Computed values

Calculations on Mn2Ge (space group P63/mmc) (spins alternating (11-20) planes) with optB88-vdW yield a volume of 12.9 Å³ per atom. With GGA-PBEsol, we obtain for Ti2MnRh2NiGa2 (space group P-4m2) a volume of 13.0 Å³ per atom. With GGA-PBEsol, we obtain for Ta2TiSi2C5 (space group P3m1) (at 20 GPa) a volume of 11.3 Å³ per atom. Calculations on KP6 (space group No. 221) with HSE yield a volume of 33.3 Å³ per atom. Calculations on PdNi3Au3In3 (space group No. 156) (-1.6% biaxial strain in the (0001) plane) with GGA-PBEsol yield a volume of 16.6 Å³ per atom. With SevenNet-0 (machine-learned potential), we obtain for LiAuCl2 (space group No. 166) a volume of 25.0 Å³ per atom. With MACE-MPA-0 (machine-learned potential), we obtain for Zr2Co2Ni (space group Immm) a volume of 15.3 Å³ per atom. Calculations on VMnGaC (space group P-3m1) with GGA-PBEsol yield a volume of 11.3 Å³ per atom. Calculations on BaSrBi4O12 (space group No. 12) (-1.6% biaxial strain in the (001) plane) with GGA-PBEsol yield a volume of 16.4 Å³ per atom. Calculations on Ca2CoPtN (space group No. 123) with HSE yield a volume of 17.4 Å³ per atom. With PET-OMat-S (machine-learned potential), we obtain for LiSbO3 (space group R-3c) a volume of 10.8 Å³ per atom. Experimentally, LiSbO3 (Pnna) has a volume of 10.78 Å³/atom (diffraction). With MACE-MPA-0 (machine-learned potential), we obtain for NaSrZrBiO6 (space group No. 216) a volume of 14.7 Å³ per atom.